First-principles data

At the HISS level, rhombohedral lanthanum aluminate (biaxial ε_∥ = -1.5%, (0001) plane) shows a calculated direct band gap of 5.964 eV. In the lab, unstrained LaAlO3 (perovskite, R-3c) shows a band gap of 5.6 eV.
At the DFT-PBEsol level, Sn4GeTe5 (I4) (+1.12% shear strain between [100] and [001]) shows a calculated direct band gap of 0.195 eV.
According to DFT-PBEsol, rhombohedral SiGe (R-3m, No. 166) has a calculated direct band gap of 0.632 eV.
According to evGW@r²SCAN, tetragonal ScTaO4 (scandium tantalate) (I4_1/a, No. 88) has a calculated direct band gap of 6.624 eV.
At the GW (G0W0 from r²SCAN) level, monoclinic AgBS2 (Cc, No. 9) (at a pressure of 4 GPa) shows a calculated direct band gap of 1.807 eV.
At the rSCAN level, cubic intermetallic MgZrIrIn (F-43m, No. 216) shows a calculated direct band gap of 1.515 eV.
At the M08-SO level, rhombohedral radium strontium bromide RaSrBr4 (R-3m, No. 166) (biaxial ε_∥ = +1%, (0001) plane) shows a calculated direct band gap of 6.654 eV.
According to r²SCAN-L, trigonal Mg2Cd4S3Se3 (P3m1, No. 156) (at a pressure of 4.5 GPa) has a calculated direct band gap of 1.486 eV.
According to DD-r²SCANH+SOC, monoclinic AlIn3S2Se4 (Cm, No. 8) (at the lattice parameters of AlGa3S2Se4) has a calculated direct band gap of 2.793 eV.
At the DFT-HSE06 level, monoclinic tin tungsten molybdenum selenide SnWMoSe6 (Cm, No. 8) shows a calculated direct band gap of 0.957 eV.
At the GW (G0W0 from r²SCAN) level, rhombohedral Cu3TaS3Se (R3m, No. 160) (at the lattice parameters of Cu3VS3Se) shows a calculated direct band gap of 2.886 eV.
At the EV93 level, orthorhombic scandium gallium nitride Sc4Ga3N7 (Immm, No. 71) (at the lattice parameters of Sc4In3N7) shows a calculated direct band gap of 1.369 eV.
At the r²SCAN+D3(BJ) level, monoclinic C2F6S (P2_1/m, No. 11) (at a pressure of 3 GPa) shows a calculated direct band gap of 5.488 eV.
At the DFT-PBEsol level, tetragonal Ti2Pt2GeSi (P-4m2, No. 115) shows a calculated direct band gap of 0.896 eV.
According to evGW0@r²SCAN, rhombohedral CdCN2 (cadmium cyanamide) (R-3m, No. 166) (biaxial ε_∥ = +1%, (0001) plane) has a calculated direct band gap of 4.030 eV.
According to HISS, orthorhombic scandium gallium nitride Sc4GaN5 (Immm, No. 71) (at the lattice parameters of Sc4InN5) has a calculated direct band gap of 2.470 eV.
According to DFT-HSE06, rhombohedral francium potassium bromide FrKBr2 (R-3m, No. 166) has a calculated direct band gap of 5.112 eV.
At the DFT (LDA) level, rhombohedral B2AsSb (R3m, No. 160) (at the lattice parameters of B2PSb) shows a calculated direct band gap of 1.407 eV.
According to DSH, 15R-zinc sulfide (R3m, No. 160) (-4.5% uniaxial deformation along [1-100]) has a calculated direct band gap of 3.896 eV. When unstrained ZnS (zinc blende, F-43m) is measured, the band gap is 3.68 eV (direct, bulk).
At the DFT-r2SCAN level, rhombohedral Cd2Mg3SSe4 (R3m, No. 160) shows a calculated direct band gap of 1.925 eV.
At the DFT-r2SCAN level, cubic perovskite cesium cadmium chloride shows a calculated direct band gap of 2.953 eV. In experiments on CsCdCl3 (P63/mmc), the optical gap is 4.75 eV (optical absorption).
At the DFT-HSE06 level, Nb2O5 (C2/m) (+3% uniaxial strain along [001]) shows a calculated direct band gap of 4.189 eV. In the lab, unstrained Nb2O5 (orthorhombic, Pbam) shows a band gap of 3.5 eV.
According to DFT-HSE06, rhombohedral GaAl4P4Sb (R3m, No. 160) has a calculated direct band gap of 0.922 eV.
According to HSE06+D3(BJ), trigonal Sn2PtS3Se3 (P3m1, No. 156) has a calculated direct band gap of 1.979 eV.